When CuBe3AlO5 (R-3m) is calculated with r2SCAN+U, the shear modulus is 120 GPa and the Young's modulus is 303 GPa.
We ran DFT-r2SCAN on Hf4Tl3C2 (P-6m2) and found that its theoretical band gap is 0.0 eV.
When the (01-3) Nb3Te2Br4 surface (P-1) is calculated with r2SCAN+D4, the surface energy is 0.2 J/m².
When CsRbSc2O4 (P4mm) is calculated with DFT-HSE06, the theoretical band gap is 5.2 eV.
We ran DFT-r2SCAN on MnGa6 (P21/m) and found that its energy of formation is 0.0 eV per atom.
We ran DFT-r2SCAN on V_Ti[0] in Ba8ZrTi7O24 (I4mm) (under titanium-rich conditions) and found that its defect formation energy is 13.2 eV.
When the (100) RbAlTiO4 surface (Pna21) is calculated with DFT-r2SCAN, the surface energy is 0.5 J/m².
We ran r2SCAN+rVV10 on TaSe3 (P21/m) and found that its energy of formation is -0.8 eV per atom.
When Ti7NbN8 (Fm-3m) is calculated with DFT-r2SCAN, the theoretical band gap is 0.0 eV.
We ran DFT-r2SCAN on NaLiMg3W5N10 (Pm) and found that its density is 9.65 g/cm³, its energy above competing phases is 29 meV/atom, its cohesive energy is 5.68 eV/atom and its states at Fermi level is 0.14 per eV per atom.
When the (0001) surface of Sb2Te3 (P-3c1) is calculated with r2SCAN+rVV10, the surface energy is 0.1 J/m².
When the (111) titanium dioxide-II surface (Pbcn) (on: cation) is calculated with r2SCAN+U, the adsorption energy of CO on a metal or metalloid ion is -0.57 eV.
When Lu2Ac3Al3O12 (Ia-3d) is calculated with DFT-HSE06, the theoretical least direct gap is 4.77 eV.
When Ni2GaAl (P4/mmm) is calculated with DFT-PBEsol, the density is 7.54 g/cm³ and the states at Fermi level is 0.41 per eV per atom.
We ran r2SCAN+U on the (111) Cu3Al2W2O12 surface (Pn-3) and found that its surface energy is 1.6 J/m².
We ran band alignment in G0W0 (on r2SCAN's bands) on the (0001) K4ZnAs2 surface (R-3m) and found that its ionisation energy by G0W0 is 3.49 eV and its electron affinity by G0W0 at the most stable face is 1.53 eV.
We ran DFT-r2SCAN on the (100) orthorhombic perovskite PrTiO3 surface and found that its adsorption energy of whole NH3 in r2SCAN is -0.99 eV.
We ran the study of a defect (r2SCAN+rVV10, against HSE06's band edges) on Sc_Hf in Hf2SnO5 (P21/c) and found that its defect's formation energy in mid-gap, under the growth that favours it is 0.48 eV.
We ran DFT-r2SCAN on NiAs-type manganese arsenide and found that its net moment is 1.8 μB per atom. Experimentally, MnAs (P63/mmc) has a saturation moment per atom of 1.7 μB (hexagonal NiAs-type, single crystal, 0 K, magnetization).
When Sn9Te8 (P4/m) is calculated with r2SCAN+rVV10, the theoretical band gap is 0.0 eV.
When the (111) MgNi3N surface (Pm-3m) (spin polarization neglected) is calculated with DFT-r2SCAN, the surface energy is 1.6 J/m².
We ran r2SCAN+rVV10 on molybdenum dichloride dioxide (Fmm2) and found that its bulk modulus is 25 GPa.
When Sc2ZrWOs4 (P4/mmm) is calculated with DFT-r2SCAN, the shear modulus is 121 GPa and the Young's modulus is 310 GPa.
When Sr5Ru3H16 (R3m) (gap: HSE06, wavelength: 589, thickness: 500) is calculated with DFT-r2SCAN, the theoretical Kane energy of the transition across the least direct gap is 0.00 eV.
We ran r2SCAN+rVV10 on Ac2AsP (R-3m) and found that its volume is 32 Å³ per atom.
We ran DFT-r2SCAN on La2PdGa (Imma) and found that its bulk modulus is 60 GPa.
When Ni7Pd (Fm-3m) is calculated with DFT-r2SCAN, the energy of formation is 0.0 eV per atom.
When V_O[0] in Ba3Sc2Cr2As2O5 (I4/mmm) (under oxygen-rich conditions) is calculated with DFT-r2SCAN, the defect formation energy is 5.2 eV.
We ran r2SCAN+rVV10 on Sr5Cd12SnAs12 (P-31m) and found that its density is 6.15 g/cm³, its energy above competing phases is 14 meV/atom and its cohesive energy is 2.85 eV/atom.
When Ca3CuGa2P3S (R3m) is calculated with r2SCANh, the net moment is 0.0 μB per atom.
We ran DFT-r2SCAN on Tc7CN2 (P-6m2) (rich: N) and found that its surface energy of the lowest termination of the easiest face at the N-rich limit is 1.83 J/m² and its work function of the lowest termination of the easiest face at the N-rich limit is 5.59 eV.
We ran DFT-r2SCAN on GdY6ScSi8O28 (P1) and found that its bulk modulus is 115 GPa.